ordered Ta0.5Nb0.5Pd2 (space group Cmmm), -2% biaxial strain parallel to (001) | BEEF-vdW | density of states within about 0.2 eV of the Fermi level: 0.644 states/eV per atom
layered perovskite MoSr2O4 | DFT-LDA | density of states within about 0.2 eV of the Fermi level: 0.374 states/eV per atom
RuCo4Ni3 (space group Pmmm) | r2SCAN meta-GGA | density of states within about 0.2 eV of the Fermi level: 0.842 states/eV per atom | spin polarisation near the Fermi level: -52.46 % | largest spin moment on one atom: 1.963 μB
SnTi2 (space group P6_3/mmc), uniaxially strained by +1.5% along [11-20] | DFT (PBEsol) | density of states within about 0.2 eV of the Fermi level: 0.622 states/eV per atom | energy relative to the unstrained cell: 2.108 meV/atom | uniaxial stress, positive in tension: 2.496 GPa
AlB2-type TiB2 (space group P6/mmm), +1.12% [1-100]/[11-20] shear strain | r2SCAN meta-GGA | density of states within about 0.2 eV of the Fermi level: 0.130 states/eV per atom | energy relative to the unstrained cell: 1.024 meV/atom | shear stress: 3.437 GPa
L12 Fe3Pt (space group Pm-3m) | DFT-LDA | density of states within about 0.2 eV of the Fermi level: 1.360 states/eV per atom | mean Fermi velocity: 2.718 10⁵ m/s | spin polarisation near the Fermi level: -20.56 % | largest spin moment on one atom: 2.464 μB; vs expt.: ordered moment 2.7 μB (for Fe)
1T-NbSe2 (space group P-3m1), uniaxially strained by +2.4% along [1-100] | r2SCAN+D3(BJ) | density of states within about 0.2 eV of the Fermi level: 0.624 states/eV per atom | mean Fermi velocity: 4.394 10⁵ m/s | energy relative to the unstrained cell: 4.661 meV/atom | uniaxial stress, positive in tension: 2.823 GPa
TaWCo3Ni3 (space group Amm2) | DFT (PBEsol) | density of states within about 0.2 eV of the Fermi level: 0.518 states/eV per atom | shear modulus (Hill average): 126.5 GPa | Young's modulus (Hill average): 329.7 GPa | Poisson's ratio (Hill average): 0.303 | longitudinal speed of sound in a polycrystal: 5.869 km/s | transverse speed of sound in a polycrystal: 3.122 km/s
ordered In0.6Ga0.4P (space group P4/mmm) | MS1 | density of states within about 0.2 eV of the Fermi level: 0.328 states/eV per atom
D019 Ir3W (space group P6_3/mmc), +1.6% biaxial strain parallel to (11-20) | vdW-DF-cx | density of states within about 0.2 eV of the Fermi level: 0.566 states/eV per atom
BiBaS3 (space group Pm-3m) | WC | density of states within about 0.2 eV of the Fermi level: 0.574 states/eV per atom
MnPtIr3 (space group R3m), at p = 2.5 GPa | r2SCAN meta-GGA | density of states within about 0.2 eV of the Fermi level: 0.955 states/eV per atom | spin polarisation near the Fermi level: 8.77 % | largest spin moment on one atom: 3.591 μB
CoRu3Hf4 (space group Pmmm), -1% biaxial strain parallel to (001) | DFT-LDA | density of states within about 0.2 eV of the Fermi level: 0.599 states/eV per atom | largest spin moment on one atom: 0.000 μB
MgZrPt4Ga2 (space group Amm2), +1% biaxial strain in the (001) plane | DFT (PBEsol) | density of states within about 0.2 eV of the Fermi level: 0.353 states/eV per atom | energy relative to the unstrained cell: 2.010 meV/atom | mean in-plane stress, positive in tension: 2.002 GPa
NiRu5W2 (space group Amm2) | HSE06 hybrid DFT | density of states within about 0.2 eV of the Fermi level: 0.399 states/eV per atom | shear modulus (Hill average): 182.5 GPa | Young's modulus (Hill average): 464.4 GPa | Poisson's ratio (Hill average): 0.273 | longitudinal speed of sound in a polycrystal: 6.377 km/s | transverse speed of sound in a polycrystal: 3.566 km/s
In2Se3 (space group R-3m), fixed In2S3 cell | LDA+SOC | density of states within about 0.2 eV of the Fermi level: 0.172 states/eV per atom
HfTiRuNi (space group P4mm) | TASK | density of states within about 0.2 eV of the Fermi level: 0.703 states/eV per atom | mean Fermi velocity: 3.735 10⁵ m/s
Zr5TaSi4 (space group P4/m), +2.4% biaxial strain in the (001) plane, other dimensions held | r2SCAN meta-GGA | density of states within about 0.2 eV of the Fermi level: 0.632 states/eV per atom | energy relative to the unstrained cell: 23.19 meV/atom | mean in-plane stress, positive in tension: 8.096 GPa
Hf3ZrSi3Ge (space group Pm) | vdW-DF-cx | density of states within about 0.2 eV of the Fermi level: 0.267 states/eV per atom
HfCo5 (space group F-43m) | HSE06 hybrid DFT | density of states within about 0.2 eV of the Fermi level: 0.751 states/eV per atom | spin polarisation near the Fermi level: -42.65 % | largest spin moment on one atom: 1.940 μB
Rh3Al4 (space group R-3m) | r2SCAN meta-GGA | density of states within about 0.2 eV of the Fermi level: 0.453 states/eV per atom
Mo4WSc (space group C2/m), uniaxially strained by +1% along [001] | DFT (PBEsol) | density of states within about 0.2 eV of the Fermi level: 0.668 states/eV per atom | energy relative to the unstrained cell: 1.556 meV/atom | uniaxial stress, positive in tension: 3.102 GPa
Pt5Pd (space group C2/m) | r2SCAN meta-GGA | density of states within about 0.2 eV of the Fermi level: 1.723 states/eV per atom
Cu4AgPt3 (space group P2/m) | r2SCAN meta-GGA | density of states within about 0.2 eV of the Fermi level: 0.377 states/eV per atom